DFT results

| Compound | Symmetry | Case | Method | Remark | Result | experiment |
|---|---|---|---|---|---|---|
| CaH₂O₂ | P3̄m1 | atomically thin sheet, 4-layer | optB86b-vdW | - | IP 4.9 eV | - |
| K₂MgH₄ | I4/mmm | O at the H position (2-fold site), 12.5% O-doped, under +3.6% (001) epitaxial strain | MS2 | - | total spin moment ms of the cell 1 μB; max. atomic spin moment ms 0.364 μB | - |
| GeSi₅ | Cm | - | r2SCAN | - | computed largest Eg near the Fermi energy 0.599 eV; computed ε(lowest unoccupied) − ε(highest occupied) 0.599 eV | - |
| SrTiO₃ | Pm | - | PBE | - | computed largest Eg near the Fermi energy 1.839 eV; computed ε(lowest unoccupied) − ε(highest occupied) 1.839 eV | SrTiO3 (cubic perovskite): band gap 3.3 eV (stated as direct at zone centre) |
| Ni₂GeSi | P2₁ | (100) surface, film 13.8 angstroms in thickness | PBEsol | - | work function Φ 4.6 eV | - |
| Al₅PAs₄ | I4̄m2 | (100) surface, film 8.0 angstroms in thickness | PBEsol | - | γ_surf 0.8 J/m² | - |
| CuPt-ordered GaAlAs₂ | - | (112̄0) surface, film 14.0 angstroms in thickness | PBEsol | - | IP 5.1 eV | - |
| MgSO₄ | Cmcm | neutral vacancy on the O sublattice (3-fold site), 36-site supercell, all Δμ = 0 relative to the elemental phases | r2SCAN | - | formation energy 3.8 eV | - |
| cuprite-type Ag₂O | - | (111) surface, film 8.0 angstroms in thickness | HSE06+D3(BJ)-ATM | - | IP 5.5 eV | - |
| ZrTe₅ | - | neutral vacancy on the Te sublattice (next to 4 Te and 2 Zr) in a sheet, periodic cell with 36 atoms | PBE | - | height difference Δz between the highest and lowest atoms 5.390 Å; average outward displacement of the defect's nearest neighbors -0.080 Å; largest displacement of a host atom 0.165 Å | - |
| Cr₂TiS₄ | C2/m | (001) surface, film 15.8 angstroms in thickness | AM05 | - | total magnetic moment per atom 0.5 μ_B/atom | - |
| Si5C3Ge2 | Cm | neutral Ge-on-Si antisite (site 3 of 3), 30-atom cell | r2SCAN | - | DOS within ~0.4 eV of EF 0.144 states/eV per atom | - |
| InPbTe₂ | R3̄m | - | PBE | - | lattice parameter a 4.507 Å; cell parameter along the c axis 22.66 Å | - |
| InGa₃N₄ | P3m1 | Cd at the Ga position (site 1 of 3), 1-in-12 replacement | PBEsol+D3 | doubtful: it includes the strain energy of another functional's geometry | substitution energy 3.3 eV | - |
| CsRb3 | Fm-3m | (110) surface, 12.0 Å film | r2SCAN | - | DOS within ~0.2 eV of EF 0.895 states/eV per atom | - |
| α-Sn | - | - | PBE | - | average volume per atom 37 A^3/atom | volume 34.19 Å³/atom (diffraction) |
| Heusler Co₂FeGe | - | (110) surface, film 6.0 angstroms in thickness | PBEsol | - | work function Φ 4.9 eV | - |
| PdNiGe₂ | Pmn2₁ | (100) surface, film 7.1 angstroms in thickness | RPBE | - | computed Eg 0.0 eV | - |
| Fe₃NiP₂ | Pmn2₁ | - | WC | - | DOS within ~0.4 eV of EF 0.656 states/eV per atom; spin polarization around the Fermi energy -44.66 %; max. atomic spin moment ms 1.696 μB | - |
| Zr₂GeSiO₈ | I4̄ | Ta at the Zr position (site 2 of 2), 1-in-4 replacement | r2SCAN | - | total spin moment ms of the cell 1 μB; max. atomic spin moment ms 0.742 μB | - |
| FePtSi₂ | P2₁ | (001) surface, film 9.4 angstroms in thickness | PET-OMat-S (machine-learned potential) | - | γ_surf 1.4 J/m² | - |
| Ga4TeSe3 | P3m1 | Cl substituting for Se (site 2 of 3), 1 in 12 | LDA | doubtful: it includes the strain energy of another functional's geometry | substitution energy 0.4 eV | - |
| AuSn₄ | Ccce | - | PET-MAD-S 1.6 (machine-learned potential) | - | average volume per atom 26 A^3/atom | AuSn4 (Aea2): volume 24.84 Å³/atom (diffraction) |
| InGaAsSb | P3m1 | (112̄0) surface, film 4.3 angstroms in thickness | vdW-DF-cx | - | IP 5.1 eV | - |